w-AlN(10-10) surface, t_film = 10.7 Å / HSE06@PBE / calculated E_g 3.97 eV; vs measured: bulk AlN (wurtzite, P63mc): band gap = 6.2 eV (300 K, direct)
HfTiSi [Cmcm, #63] / LDA / calculated E_g 0.00 eV
Pb3SiGe2C6 [P31m] / HSE06@PBE / calculated E_g 1.06 eV
CsAgCl2 [Cmcm] / RPBE+D3(BJ) / calculated E_g 2.50 eV; vs measured: band gap = 4.17 eV (powder, UV-vis absorption)
Si3C(11-20) surface [R3m, #160], t_film = 16.5 Å / LDA / calculated E_g 0.00 eV
wurtzite CuCl / HSE06 / calculated E_g 2.47 eV; vs measured: CuCl (F-43m): band gap = 3.39 eV (low temperature, exciton energy plus binding energy, exciton spectroscopy)
α-WP2(100) surface, t_film = 7.4 Å / RPBE / calculated E_g 0.00 eV; vs measured: bulk WP2 (Cmc21): band gap = 0 eV (a metal, no gap)
Sr5CdO6 [Pmmm, #47] / PBE+D3 / calculated E_g 2.27 eV
W(110) surface [Im-3m, #229], t_film = 9.0 Å / revPBE / calculated E_g 0.00 eV; vs measured: bulk W (Im-3m): band gap = 0 eV (a metal, no gap)
Zn2Al3(001) surface [Immm, #71], t_film = 21.2 Å / PBEsol / calculated E_g 0.00 eV
HfTiC2(10-10) surface [R-3m, #166], t_film = 4.6 Å / PBE / calculated E_g 0.00 eV
PbSnSTe(11-20) surface [R3m, #160], t_film = 8.6 Å / HSE06 / calculated E_g 1.30 eV